Calculated properties

formula  space group  system  measured  theory  remark  result
RhFeZr2  Cmmm  -  -  HSE  -  density of states within about 0.4 eV of the Fermi energy 0.552 states/eV per atom; spin polarization ratio near the Fermi energy 10.83 %; largest on-site spin moment 2.798 μ_B
In2AuAg3Y2  P-4m2  -  -  GGA-PBEsol  -  density of states within about 0.4 eV of the Fermi energy 0.367 states/eV per atom; highest zone-center phonon frequency of the computed cell 176.2 cm-1; mixing energy relative to YAg2In and YAu2In in the Fm-3m structure -6.109 meV atom⁻¹
Al8Ir2RhTi  P4/mmm  -  -  r2SCAN+D3(BJ)-ATM  -  density of states within about 0.4 eV of the Fermi energy 0.421 states/eV per atom
Zn2ZrY  P4/mmm  -  -  vdW-DF  -  density of states within about 0.4 eV of the Fermi energy 0.820 states/eV per atom
Rh9TiHf2  P-3m1  -  -  optB86b-vdW  -  density of states within about 0.4 eV of the Fermi energy 0.919 states/eV per atom
TaSrP2O8  C2/m  (001) in-plane biaxial strain of +2%, no out-of-plane cell relaxation  -  DFT-LDA  -  density of states within about 0.4 eV of the Fermi energy 0.433 states/eV per atom
9R-BaRuO3  R-3m  -  -  optB88-vdW  doubtful: the average over energy may be far from the value at the Fermi level itself, and can even change the other way  density of states within about 0.4 eV of the Fermi energy 0.628 states/eV per atom
AlTa3C2  P6_3/mmc  uniaxial strain ε = +0.5% along [1-100]  -  N12  -  density of states within about 0.4 eV of the Fermi energy 0.204 states/eV per atom
Al4YIn  P-3m1  -  -  WC  -  density of states within about 0.4 eV of the Fermi energy 0.504 states/eV per atom
InAlZnY3  I4/mmm  -  -  WC  -  density of states within about 0.4 eV of the Fermi energy 0.610 states/eV per atom
Ti4Sc3HfP4  I4mm  -  -  GGA-PBEsol  -  density of states within about 0.4 eV of the Fermi energy 0.718 states/eV per atom; VRH shear modulus G 84.54 GPa; E_Hill 211.3 GPa; highest zone-center phonon frequency of the computed cell 377.6 cm-1; mixing energy relative to ScTiP and HfTiP in the P4/nmm structure -2.688 meV atom⁻¹; ν (Hill average) 0.250
rhombohedral Sb  R-3m  -  -  r²SCAN  doubtful  density of states within about 0.4 eV of the Fermi energy 0.131 states/eV per atom
AgLiYBa  I4/mmm  -  -  SCAN+rVV10  -  density of states within about 0.4 eV of the Fermi energy 0.906 states/eV per atom
ordered Mo0.5W0.5Au5  C2/m  -  -  AM05  -  density of states within about 0.4 eV of the Fermi energy 0.807 states/eV per atom; spin polarization ratio near the Fermi energy -0.53 %; largest on-site spin moment 1.610 μ_B
CoRh2Ni3Zn6  Immm  -  -  SOGGA  -  density of states within about 0.4 eV of the Fermi energy 0.581 states/eV per atom; mixing energy relative to RhNiZn2 and CoNiZn2 in the Fm-3m structure 3.081 meV atom⁻¹
SnHfSe4  P-1  -  -  HSE06+D3(BJ)  -  density of states within about 0.4 eV of the Fermi energy 0.085 states/eV per atom
ordered MoS1.75Te0.25  R3m  -  -  WC  -  density of states within about 0.4 eV of the Fermi energy 0.584 states/eV per atom
Rh9TiTa2  P-3m1  -  -  DFT-LDA  -  density of states within about 0.4 eV of the Fermi energy 0.691 states/eV per atom
ordered Ta0.5Nb0.5N  P-6  in the TaWN2 lattice  -  MS0  -  density of states within about 0.4 eV of the Fermi energy 0.148 states/eV per atom
4Hb-tantalum disulfide  -  -2.25% isotropic strain within the (11-20) plane  -  r²SCAN  -  density of states within about 0.4 eV of the Fermi energy 0.494 states/eV per atom
HfZr2S2Se2Te2  Cm  -  -  r2SCAN+D3(BJ)  -  density of states within about 0.4 eV of the Fermi energy 0.159 states/eV per atom; highest zone-center phonon frequency of the computed cell 314.9 cm-1; mixing energy relative to Hf3S2Se2Te2 and Zr3S2Se2Te2 in the C2/m structure -3.596 meV atom⁻¹
titanium monoselenide  Pm-3m  -  -  r2SCAN+D3(BJ)  -  density of states within about 0.4 eV of the Fermi energy 0.527 states/eV per atom
Ta3W6NbNi2  Immm  on the lattice of Ta3W6NbMo2  -  DFT-LDA  -  density of states within about 0.4 eV of the Fermi energy 0.885 states/eV per atom
AuGeSb  P2_13  -  -  DFT-LDA  doubtful  density of states within about 0.4 eV of the Fermi energy 0.392 states/eV per atom
ZnN  F-43m  -  -  LDA (VWN)  -  density of states within about 0.4 eV of the Fermi energy 0.716 states/eV per atom
indium  Cmcm  -  In (I4/mmm): plasma energy = 10.9 eV (unrestricted Drude plus two-Lorentz fit)  r²SCAN  -  density of states within about 0.4 eV of the Fermi energy 0.454 states/eV per atom; ħω_p (directional average) 10.19 eV; (ρλ)_avg over directions 7.429 10⁻¹⁶ Ω m²
PdCu4In  Cmmm  -  -  DFT-LDA  -  density of states within about 0.4 eV of the Fermi energy 0.346 states/eV per atom
phosphorus  P2/m  -  -  optB88-vdW  -  density of states within about 0.4 eV of the Fermi energy 0.048 states/eV per atom
CoGe2  Fm-3m  -  -  r²SCAN  -  density of states within about 0.4 eV of the Fermi energy 0.503 states/eV per atom; highest zone-center phonon frequency of the computed cell 244.1 cm-1
VB4  C2/m  -  -  TPSS  -  density of states within about 0.4 eV of the Fermi energy 0.317 states/eV per atom
TiGa2  Cmmm  -  -  MS0  doubtful: the cells may differ in a second way, such as a distortion that only some of them made, so their differences needn't come from the stated change  density of states within about 0.4 eV of the Fermi energy 0.586 states/eV per atom
Al2Ag3Sr  P6/mmm  -  -  r²SCAN  doubtful  density of states within about 0.4 eV of the Fermi energy 0.411 states/eV per atom